Calculated properties

When Mo2GaC (P63/mmc) is measured, the band gap is 0 eV (MAX phase, a metal, no gap). Within LDA (VWN), Mo2GaC MAX phase (P63/mmc) is found to have a computed E<sub>gap</sub> of 0.00 eV.

TiSn<sub>3</sub>S<sub>8</sub> (#6) was studied in vdW-DF-cx (remark: doubtful: it includes the strain energy of another functional's geometry), where its E<sub>form</sub> equals -0.75 eV atom⁻¹.

In the lab, unstrained AlSb (F-43m) shows a shear modulus of 31.9 GPa, a C12 of 44.27 GPa (single crystal, 300 K) and a C44 of 41.6 GPa (300 K). In the lab, unstrained AlSb (ZnS type, F-43m) shows a C11 of 89.4 GPa (single crystal, adiabatic). In the lab, unstrained AlSb (zincblende, F-43m) shows a Young's modulus of 79.4 GPa (isotropic polycrystal average). AlSb (aluminum antimonide) (on the lattice of GaSb) was studied in DFT-PBE, where its Hill shear modulus equals 29.02 GPa, its Young's modulus E in the Hill approximation equals 73.05 GPa, its C<sub>11</sub> equals 77.63 GPa, its C<sub>12</sub> equals 36.86 GPa and its C<sub>44</sub> equals 36.77 GPa.

In experiments on GaP (P63mc), the band gap is 2.19 eV (nanostructure, film, 10 K, photoluminescence excitation). Within TASK, wurtzite gallium phosphide (#186) (-1.5% biaxial strain in the (0001) plane, other dimensions held) is found to have a computed lowest direct band-gap energy E<sub>dir</sub> of 2.474 eV.

Mn<sub>5</sub>O<sub>8</sub> (#12) was studied in DFT (LDA) (remark: doubtful: it includes the strain energy of another functional's geometry), where its E<sub>form</sub> equals -1.88 eV atom⁻¹.

LaTi<sub>2</sub>TaO<sub>8</sub> (#119) was studied in rSCAN, where its hole effective mass (harmonic mean over directions) equals 1.347 m_e.

Measurements on Fe (cubic) find a saturation moment per atom of 2.22 μB (low temperature). Within DFT-r2SCAN, Fe (iron) (#225) (remark: doubtful) is found to have a total magnetic moment per atom of 2.83 μ_B/atom.

In experiments on unstrained Sb2Te3 (tetradymite, R-3m), the band gap is 0.3 eV (298 K). Sb<sub>2</sub>Te<sub>3</sub> (antimony(III) telluride) (#166) (-3% biaxial strain in the (0001) plane) was studied in r²SCAN+rVV10, where its computed E<sub>gap</sub> equals 0.18 eV.

In the lab, NaNbO3 (Pbcm) at ambient pressure shows a smallest direct gap of 4.45 eV (295 K, spectroscopic ellipsometry). NaNbO<sub>3</sub> (sodium niobate) (#127) (at 8 GPa) was studied in HSE06@PBE, where its computed lowest direct band-gap energy E<sub>dir</sub> equals 4.124 eV.

Ni<sub>3</sub>Cu<sub>2</sub>Al<sub>5</sub> (#123) (+1.5% uniaxial strain along [110]) was studied in DFT-PBEsol, where its atomic volume equals 12.3 Å³ per atom.

Measurements on LuTaO4 (P2/c) find a volume of 11.92 Å³/atom (diffraction). Within DFT-PBEsol, M'-lutetium tantalate is found to have an atomic volume of 11.8 Å³ per atom.

Within PET-MAD-S 1.6 (machine-learned potential), Ag<sub>3</sub>As (silver arsenide) (#25) (-2% biaxial strain in the (001) plane) is found to have a strain energy E<sub>s</sub> of 4.778 meV/atom and an average in-plane normal stress (+ tensile, − compressive) of -2.194 GPa.

Within PET-OMAD-S (machine-learned potential), HfTi<sub>3</sub>Si<sub>4</sub> (#6) (-0.75% biaxial strain in the (001) plane) is found to have a strain energy E<sub>s</sub> of 1.433 meV/atom and an average in-plane normal stress (+ tensile, − compressive) of -2.037 GPa.

cubic LAO (-3% uniaxial strain along [001]) was studied in MS2, where its strain energy E<sub>s</sub> equals 9.851 meV/atom and its tension-positive uniaxial stress equals -9.804 GPa.

Within mBJ, Hf$_2$SrBaO$_6$ (Amm2) is found to have an electron band mass of 0.54 m_e.

Mn<sub>2</sub>TeSe (#156) (spins ferromagnetic) was studied in optB88-vdW (remark: doubtful), where its DOS near E<sub>F</sub> (about ±0.4 eV) equals 0.353 states/eV per atom and its spin polarisation in the vicinity of the Fermi level equals -34.46 %.

K2OsBr6 (Fm-3m) (-1% uniaxial strain along [001]) was studied in RPBE, where its total magnetic moment per atom equals 0.22 μ_B/atom.

Zn<sub>2</sub>HfTiO<sub>6</sub> (#12) was studied in RPBE+U, where its electron band mass equals 1.59 m_e.

Within GLLB-SC, In3BP4 (P-43m) (at 2 GPa) is found to have an electron band mass of 0.27 m_e.

Nb<sub>3</sub>Ru<sub>6</sub>Co<sub>2</sub>Ni (#25) was studied in DFT-PBEsol (remark: doubtful: it includes the strain energy of another functional's geometry), where its E<sub>form</sub> equals -0.15 eV atom⁻¹.

In<sub>6</sub>As<sub>5</sub>Sb (#156) was studied in PET-OMat-S (machine-learned potential) (remark: without LO-TO splitting), where its top zone-centre optical mode equals 207 1/cm.

Cs<sub>2</sub>TlMnH<sub>6</sub> (#225) was studied in vdW-DF-C09, where its computed E<sub>gap</sub> equals 0.00 eV.

In4PAs2Sb (Cm) was studied in PET-MAD-S 1.6+D3(BJ) (machine-learned potential), where its bulk modulus K equals 56 GPa.

Within SevenNet-0 (machine-learned potential), ThCu2H2 (P6/mmm) is found to have a bulk modulus K of 126 GPa.

Within DFT-PBEsol, Ga<sub>3</sub>AlP<sub>4</sub> (#25) is found to have a computed E<sub>gap</sub> of 1.47 eV.

Zn<sub>7</sub>S<sub>5</sub>Se<sub>2</sub> (#160) was studied in DFT-PBEsol, where its computed E<sub>gap</sub> equals 1.39 eV.

Experimentally, TaSe2 (P63/mmc) has a volume of 21.58 Å³/atom (diffraction). 3R-tantalum diselenide was studied in PBE+D3(BJ), where its atomic volume equals 21.2 Å³ per atom.

Within DFT-PBE, In5P4As (I-4m2) (-0.75% biaxial strain in the (001) plane) is found to have an atomic volume of 26.9 Å³ per atom.

An isolated sheet of VNbS<sub>4</sub> (+2% uniaxial strain along a shortest lattice vector, other dimensions held) was studied in DFT-PBE, where its work function Φ equals 5.94 eV.

In experiments on Ti3Sn (P63/mmc), a = 5.916, c = 4.764 Å (hexagonal D0_19, literature value) and the density is 6 g/cm³. Within DFT-PBEsol, D019 Ti3Sn (P63/mmc) is found to have a unit cell dimension a of 5.838 angstrom, a lattice parameter c of 4.700 angstrom, a density of 6.281 g/cc and a mean nearest-neighbour (NN) spacing of 2.881 angstrom.

Within DFT-PBE, Co<sub>2</sub>OSeI<sub>2</sub> (#99) (remark: doubtful) is found to have a DOS near E<sub>F</sub> (about ±0.2 eV) of 0.989 states/eV per atom.

In<sub>2</sub>SeS (#187) (+1.6% biaxial strain in the (0001) plane) was studied in HSE06@PBE, where its computed E<sub>gap</sub> equals 0.90 eV.